1. Co21Ge2B6 in Fm-3m, No. 225: r2SCAN bulk modulus 231 GPa
2. (131)-oriented La2AgAuCd surface in Cmmm, No. 65: r2SCAN work function 3.06 eV
3. Ba3(BO3)As in P63/mmc, No. 194: r2SCAN bulk modulus 49 GPa
4. Ag2CdSiS4 in Pc, No. 7: r2SCAN+rVV10 E_f -0.56 eV per atom
5. rock-salt titanium carbide in Fm-3m, No. 225: r2SCAN rigidity modulus 193 GPa, E 466 GPa; vs experimental value: shear modulus = 186 GPa (face centered cubic), Young's modulus = 450 GPa
6. Cs2KAsBr6 in Fm-3m, No. 225: r2SCAN rigidity modulus 7 GPa, E 19 GPa
7. MgMo2O4 in Fd-3m, No. 227, start: r²SCAN+U: spin-polarised G₀W₀@r2SCAN+U (with PBEsol+U's spin-orbit coupling added) bandgap from single-shot GW on top of r²SCAN+U with SOC 3.29 eV, splitting between majority- and minority-spin conduction band minima (r²SCAN+U+G0W0, SOC included) 0.00 eV, energy of the lowest empty d state above the CBM (G0W0 on r2SCAN+U, with SOC) 0.00 eV
8. Ta6Si5 in Ibam, No. 72: r2SCAN volume 15.5 Å³/atom
9. (10-10)-oriented V2PdN surface in P63/mmc, No. 194: r2SCAN surface energy σ 2.06 J m⁻²
10. MgMnTe2 in I-42d, (102) surface: r2SCAN surface energy σ 0.39 J m⁻²
11. BaAl2H8 (barium tetrahydroaluminate) in P4/mnc, No. 128: r2SCAN magnetic moment per atom 0.00 Bohr magnetons per atom
12. TmCoCl in P-3m1, No. 164: r2SCAN+rVV10 (remark: 4f levels left out) calculated band gap of the free-standing monolayer 0.00 eV
13. CsAg2Cl3 in Immm, No. 71: r2SCAN+rVV10 volume 27.5 Å³/atom
14. Ni5GeAs in P4/mmm, No. 123: r2SCAN bulk modulus 192 GPa
15. Ag2CuAsSe4 in I-4, No. 82: r2SCAN density 5.72 g cm⁻³, formation energy ΔEcp relative to the most competing phases 20 meV per atom, cohesive energy (E_coh) 2.96 eV per atom
16. POBr2F (phosphoryl dibromide fluoride) in P21/c, No. 14, (001) face: r2SCAN+rVV10 (remark: perhaps lowered by a distortion) surface energy σ 0.13 J m⁻²
17. Mn2TiSe4 in Cm, No. 8: r2SCAN density 5.33 g cm⁻³, formation energy ΔEcp relative to the most competing phases 47 meV per atom, cohesive energy (E_coh) 4.08 eV per atom, DOS at the Fermi level 0.10 per eV per atom
18. Li2CrF6 in P21/c, No. 14: r2SCAN+U rigidity modulus 32 GPa, E 82 GPa
19. CaAl2Ge2O8 in P-3, No. 147: r2SCAN E_f -2.66 eV per atom
20. Sr3AlSb3 in Cmce, No. 64: r2SCAN rigidity modulus 21 GPa, E 52 GPa
21. (010)-oriented VMnGa5 surface in Cmmm, No. 65: r2SCAN surface energy σ 1.27 J m⁻²
22. TiTaN in P3m1, No. 156: r2SCAN bulk modulus 249 GPa
23. MgMn6P4 in P-6m2: r2SCAN bulk modulus 117 GPa
24. KNbS2 in P63/mmc, No. 194: r2SCAN volume 20.2 Å³/atom; vs experimental value: volume = 19.65 Å³/atom (diffraction)